- KVCl2F2 (space group P4/mbm): r2SCAN+U maximum on-site magnetic moment 1.53 Bohr magnetons, volume magnetization μ_0M 0.00 T, energy of the lowest non-ferromagnetic order relative to the ferromagnetic state -2 meV per magnetic atom
- MgPdO3 (space group R-3): r2SCAN volume per atom 10.5 A^3/atom
- PbSb2O6-type CaSb2O6 (space group P-31m): HSE06 theoretical smallest direct gap 5.12 eV
- KMnF4 (space group C2/m): r2SCAN+U+rVV10 ρ 3.21 g cm⁻³
- MoCoNi6 (space group P63/mmc): r2SCAN total magnetic moment per atom 0.56 μB/atom
- Pd3Pt2In6 (space group P4/mmm): PBE ρ 10.92 g cm⁻³, energy relative to the most stable decomposition products 51 meV/atom, atomization energy per atom 3.73 eV per atom, density of states at the Fermi level 0.36 per eV per atom
- LiBF4 (space group P-43m): PBE ρ 2.48 g cm⁻³, energy relative to the most stable decomposition products 86 meV/atom, atomization energy per atom 4.97 eV per atom [measured: LiBF4 (orthorhombic): density = 1.967 g/cm³]
- NaYS2 (space group R-3m), start: r²SCAN: GW (G0W0 from r2SCAN) theoretical E_g 3.98 eV [measured: NaYS2 (R-3m): band gap = 4.01 eV (doped, band edge in photoluminescence excitation)]
- CoRe2O8 (space group P-3m1): r2SCAN+U formation energy -1.79 eV per atom
- MnVCl6 (space group C2): r2SCAN+U maximum on-site magnetic moment 4.43 Bohr magnetons, volume magnetization μ_0M 0.35 T, energy of the lowest non-ferromagnetic order relative to the ferromagnetic state 1 meV per magnetic atom
- Si2H5Cl2 (space group P1): r2SCAN+D4 volume per atom 18.7 A^3/atom
- Cs2MnBr2Cl4 (space group I4/mmm): r2SCAN+U ρ 3.62 g cm⁻³, energy relative to the most stable decomposition products 41 meV/atom
- WCo2Ni (space group Ama2): r2SCAN total magnetic moment per atom 0.00 μB/atom
- Ba2MgZn3Bi4 (space group P-4m2): PBE formation energy -0.43 eV per atom
- LuHf2TaO8 (space group P2): r2SCAN total magnetic moment per atom 0.00 μB/atom
- EuZrN2 (space group Fd-3m): r2SCAN total magnetic moment per atom 1.69 μB/atom
- RaTe (space group Fm-3m): r2SCAN volume per atom 47.9 A^3/atom
- La2SeCl2F2 (space group R-3m): HSE06 theoretical smallest direct gap 3.67 eV
- MgCO3 (space group P213): r2SCAN volume per atom 9.6 A^3/atom [measured: MgCO3 (R-3c): volume = 9.32 Å³/atom (diffraction)]
- KNi2NbO6 (space group P312): r2SCAN+rVV10 ρ 4.11 g cm⁻³, energy relative to the most stable decomposition products 148 meV/atom, atomization energy per atom 5.29 eV per atom
- Mn2FePd6Cu (space group I-4m2): r2SCAN theoretical E_g 0.00 eV
- Sr2Ir2SnC (space group Immm): r2SCAN total magnetic moment per atom 0.00 μB/atom
- Th(AsO4)Cl (space group C2/m): r2SCAN formation energy -2.54 eV per atom
- AuSnF8 (space group Cc): r2SCAN maximum on-site magnetic moment 0.40 Bohr magnetons, volume magnetization μ_0M 0.00 T, energy of the lowest non-ferromagnetic order relative to the ferromagnetic state -2 meV per magnetic atom